First-principles data

omega-Zr by PBEsol, Reuss's bound at 300 K -> PBEsol-calculated K_Reuss at room temperature 100 GPa [experiment: bulk modulus 104 GPa (ultrasonic interferometry at 6.9-10.9 GPa)]
BaZnGe (space group P63/mmc) by PBEsol, Reuss's bound at 300 K -> PBEsol-calculated K_Reuss at room temperature 43 GPa
PaHfTc2 (space group Fm-3m) by PBEsol, Reuss's bound at 300 K -> PBEsol-calculated K_Reuss at room temperature 180 GPa
β-LuAlB4 by PBEsol, Reuss's bound at 300 K -> PBEsol-calculated K_Reuss at room temperature 176.9 GPa